Computed values

With HSE06, we obtain for SiGe (P-6m2) (pressure: 1.5 GPa) an atomic volume of 21 Å³ per atom. With PBEsol, we obtain for AlSiCN (P3m1) (+2.4% biaxial strain in the (0001) plane) a lowest zone-center optical phonon frequency (negative if imaginary) of 246.0 1/cm, an average electronic part of the relative permittivity of 5.922, an orientationally averaged refractive index in the long-wavelength limit of 2.433 and an optical anisotropy Δn (n_e − n_o) of -0.023. Calculations on Hf2PdN (R-3m) with TM yield a theoretical band gap E_g of 0.0 eV. As measured, unstrained CdS (hexagonal (greenockite)) has a band gap of 2.42 eV (direct). With HSE06, we obtain for cadmium sulphide (P42/mnm) ([110] axis strained uniaxially by -2.4%) a theoretical band gap E_g of 2.0 eV. Calculations on Sc2Zn4AlGa3 (C222) (lattice parameters set to Y2Zn4AlGa3 values) with optB88-vdW yield a density of electronic states g(E) within roughly 0.2 eV on either side of the Fermi level of 0.287 states/eV per atom. Experiment gives NbN (P63/mmc) a volume of 10.55 Å³/atom (diffraction). With optB88-vdW, we obtain for δ′-niobium nitride (remark: doubtful: the pseudopotential, basis or grid may have caused an error) an atomic volume of 11 Å³ per atom. Calculations on Zr2TiNi (P4mm) with PBEsol yield a density of electronic states g(E) within roughly 0.2 eV on either side of the Fermi level of 0.980 states/eV per atom, a mean magnitude of the group velocity on the Fermi surface of 2.518 10⁵ m/s, a Hill shear modulus of 42.21 GPa, a Young's modulus (Voigt–Reuss–Hill average) of 113.7 GPa, a c11 of 195.8 GPa and a c12 of 76.88 GPa. With PBEsol, we obtain for YAu5 (F-43m) a Poisson's ratio ν_H in the Hill approximation of 0.382, a polycrystalline P-wave velocity of 3.519 km s⁻¹, a shear sound speed (polycrystalline) of 1.537 km s⁻¹ and an elastic Debye temperature θ_D of 194.0 K. With MACE-MPA-0+D3(BJ) (machine-learned potential), we obtain for YScCu2O4 (P-3m1) an E_form of -2.5 eV/atom. With PBEsol, we obtain for NiBiTe (Pmn21) an atomic volume of 23 Å³ per atom. With OFR2, we obtain for Sn3Si6C (Imm2) (pressure: 4 GPa) an atomic volume of 21 Å³ per atom. With r2SCAN, we obtain for barium iron tantalate (Fm-3m) (remark: not the ground state) a mass per unit volume of 7.546 g/cm³, a nearest-neighbor distance averaged over all atoms of 2.179 Å, a lattice constant a of 8.116 Å and an avg. NN distance at the Fe site (6 neighbors) of 2.059 Å. With optB88-vdW, we obtain for Rb2KInBr4 (P2/m) an E_form of -1.8 eV/atom. Calculations on Pd2Au7 (P-31m) with EAM (force field) yield a c44 of 28.10 GPa, a Poisson's ratio ν_H in the Hill approximation of 0.413, a polycrystalline P-wave velocity of 3.472 km s⁻¹, a shear sound speed (polycrystalline) of 1.339 km s⁻¹ and an elastic Debye temperature θ_D of 177.7 K. With Stillinger-Weber (force field), we obtain for alpha-gallium nitride a lowest zone-center optical phonon frequency (negative if imaginary) of 172.1 1/cm. With PBEsol, we obtain for La4N2O3 (C2/m) an orientationally averaged effective hole mass (harmonic average) of 1.286 mₑ, a Hill shear modulus of 37.20 GPa, a Young's modulus (Voigt–Reuss–Hill average) of 98.44 GPa, a Poisson's ratio ν_H in the Hill approximation of 0.323 and a polycrystalline P-wave velocity of 4.793 km s⁻¹.